First-principles data

Ag8GeS6 [Pna21]
functional: HSEsol
enthalpy of formation: -0.2 eV atom⁻¹
measured: formation enthalpy -287.9 kJ/mol (powder, 298 K, EMF with Ag4RbI5 solid electrolyte)

FeNdO3 [Pnma, #62]
functional: vdW-DF2
remark: in its own antiferromagnetic order; 4f moments left out
magnetic moment: 0.0 μB per atom

YbVO4 [I41/amd]
functional: r2SCAN+D3
V/N: 13 Å³/atom
measured: volume 12.87 Å³/atom (diffraction)

orthorhombic BeSiN2 [Pna21, #33]
functional: HSE06+D3
shear modulus of a randomly oriented polycrystal: 192 GPa
Young's modulus (isotropic average): 460 GPa
isotropic Poisson's ratio: 0.194
stiffness matrix element C11: 548 GPa
stiffness matrix element C12: 138 GPa
stiffness matrix element C13: 89.2 GPa

tetragonal MoBaO4
functional: PBE
static dielectric constant ε0: 11
measured: static permittivity 8.6 (polycrystal, microwave dielectric measurement)

hcp Cd [P63/mmc, #194]
functional: PBE0
shear modulus of a randomly oriented polycrystal: 32.9 GPa
Young's modulus (isotropic average): 81.5 GPa
isotropic Poisson's ratio: 0.238
stiffness matrix element C11: 125 GPa
stiffness matrix element C12: 33.6 GPa
stiffness matrix element C13: 33.3 GPa
measured: shear modulus 24.1 GPa, Young's modulus 55 GPa (hcp, average), Poisson's ratio 0.3 (isotropic), C11 121 GPa (hexagonal, single crystal, 293 K, ultrasonic), C12 39.8 GPa (hexagonal, single crystal, 293 K, isothermal), C13 39.9 GPa (hexagonal, single crystal, 300 K)

Mo2BC [Cmcm, #63]
functional: rev-vdW-DF2
lattice parameter a: 3.095 Å
b lattice parameter: 17.459 Å
unit-cell parameter c: 3.064 Å

Pb3Y5 [P63/mcm, #193]
functional: r2SCAN+D3
enthalpy of formation: -0.8 eV atom⁻¹
measured: formation enthalpy -535.2 kJ/mol (direct isoperibol calorimetry)

SiP2O7 [Pa-3]
functional: HSEsol
theoretical energy gap: 8.1 eV

cubic Rb2S
functional: MACE-MPA-0 (a learned potential that was trained on PBE), at its own relaxed structure and not DFT's
enthalpy of formation: -1.0 eV atom⁻¹
measured: formation enthalpy -83.2 kcal/mol (298 K)

VAgRb2S4 [Fddd, #70]
functional: AM05
lattice parameter a: 5.723 Å
b lattice parameter: 13.624 Å
unit-cell parameter c: 23.617 Å
measured: a = 5.82, b = 13.359, c = 23.184 Å (diffraction, on the paper's own axes)

Cs3As [P63cm, #185], based on the r²SCAN-rVV10 crystal structure
functional: G0W0@r2SCAN, plus r2SCAN's shift by spin-orbit coupling
theoretical lowest direct bandgap: 0.84 eV

Fe2Se3O9 [P63/m, #176]
functional: r2SCAN+U
remark: in its own antiferromagnetic order
magnetic moment: 0.0 μB per atom

CaCu5-type Ni5La
functional: revPBE
magnetic moment: 0.2 μB per atom

1T-ZrS2
functional: r2SCAN+rVV10
static dielectric constant ε0: 30
measured: static permittivity 34.5 (CdI2 type, in the basal plane, 298 K, infrared reflectance)

double perovskite WNiBa2O6
functional: r2SCAN+D4
local spin moment on Ni: 1.68 Bohr magnetons
measured: ordered moment 2.3 μB (perovskite, for Ni, neutron diffraction)

W [Im-3m, #229]
functional: B3LYP
lattice parameter a: 3.196 Å
measured: a = 3.165 Å (cubic, 293 K, asymmetric X-ray film method)

CuCdSe2O6 [P21/c, #14], geometry optimized with r2SCAN
functional: B3LYP
theoretical lowest direct bandgap: 3.96 eV

seligmannite CuPbAsS3, geometry optimized with r2SCAN
functional: HISS
theoretical energy gap: 2.0 eV
measured: band gap 1.33 eV (295 K)

2-MnP4, geometry optimized with r2SCAN
functional: HSE06
theoretical energy gap: 1.5 eV
measured: MnP4 (monoclinic 8-layer (8L), C2/c): band gap 0.28 eV (single crystal, thermal gap, twice the resistivity activation energy, resistivity vs temperature)

B1 SrSe
functional: AM05
stiffness matrix element C33: 99.0 GPa
stiffness matrix element C44: 21.5 GPa
stiffness matrix element C66: 21.5 GPa

Sr3Ga3TaSi2O14 [P321]
functional: PBE0
theoretical energy gap: 6.6 eV

Heusler TiCo2Si
functional: r2SCAN+rVV10
V/N: 12 Å³/atom

orthorhombic PdS2 [Pbca, #61]
functional: SCAN
V/N: 20 Å³/atom
measured: volume 18.99 Å³/atom (diffraction)

MgIn2S4 [Imma]
functional: HSE06+D3
remark: in the model cell's axes, which needn't be the real crystal's
stiffness matrix element C11: 139 GPa
stiffness matrix element C12: 43.3 GPa
stiffness matrix element C13: 71.7 GPa
stiffness matrix element C33: 104 GPa
stiffness matrix element C44: 43.4 GPa
stiffness matrix element C66: 16.0 GPa

pyrite-type PtSb2
functional: PBE
stiffness matrix element C33: 210 GPa
stiffness matrix element C44: 44.3 GPa
stiffness matrix element C66: 44.3 GPa
measured: C44 59 GPa (pyrite, single crystal, 298 K, ultrasonic pulse-echo)

beta-Na2S2 [P63/mmc]
functional: rev-vdW-DF2
lattice parameter a: 4.462 Å
unit-cell parameter c: 10.181 Å
measured: a = 4.494, c = 10.228 Å (β, Li2O2 type, X-ray diffraction)

Laves phase Bi2Cs
functional: MS2
lattice parameter a: 9.636 Å
measured: a = 9.746 Å (C15)

YCd4O(BO3)3 [Cm], on the r2SCAN structure
functional: evGW0
theoretical energy gap: 4.6 eV

scheelite-type GdLiF4
functional: r2SCAN+D4
lattice parameter a: 5.192 Å
unit-cell parameter c: 10.946 Å

rhombohedral Sb2Te3
functional: PBEsol
V/N: 32 Å³/atom
measured: volume 31.24 Å³/atom (diffraction)

double perovskite EuBa2SbO6
functional: r²SCAN
lattice parameter a: 8.514 Å
measured: a = 8.489 Å